SiB6CP6 (R3m) by r²SCAN+rVV10, at 300 K with vibrations -> volume at 300 K with vibrations by r2SCAN 11.56 Å³ per atom
tetragonal LiGaO₂ (lithium gallium oxide) (I4̄2d) by r²SCAN, at 300 K with vibrations -> volume at 300 K with vibrations by r2SCAN 10.89 Å³ per atom [experiment: LiGaO2 (Pna21): volume 10.75 Å³/atom (diffraction)]
double perovskite Ca₂MgTeO₆ by r²SCAN, at 300 K with vibrations -> volume at 300 K with vibrations by r2SCAN 11.83 Å³ per atom
rock-salt SrO (Fm-3m) by r²SCAN, at 300 K with vibrations -> volume at 300 K with vibrations by r2SCAN 17.41 Å³ per atom [experiment: volume 17.01 Å³/atom (diffraction)]